Calculated properties

LDA gives Li4Zn4PN3 in P-43m a transverse wave speed c_T in a polycrystalline solid of 3.802 km s⁻¹ and a Debye temperature derived from elastic moduli of 573.2 K. PET-OMAD-S (machine-learned potential) gives HfZrC in R3m a bulk modulus B_0 of 123 GPa. PET-OMAD-S (machine-learned potential) predicts that ordered MgTe0.25Se0.75 in Cm has a Hill shear modulus of 12.56 GPa, a Hill Young's modulus E_H of 34.35 GPa, a highest phonon frequency at q = 0 for the cell used in the calculation of 297.1 cm-1, an energy of mixing ΔE_mix (reference states: MgTe and MgSe, both in space group P63mc) of 14.4 meV atom⁻¹, a Hill-averaged Poisson ratio of 0.368 and an isotropic aggregate V_P of 4.175 km s⁻¹. GGA-PBEsol predicts that β-Sn (at 1.5 GPa) has a volume per atom of 26.2 Å³ per atom. When Sn (I41/amd) at ambient pressure is measured, the volume is 27.06 Å³/atom (298 K, diffraction).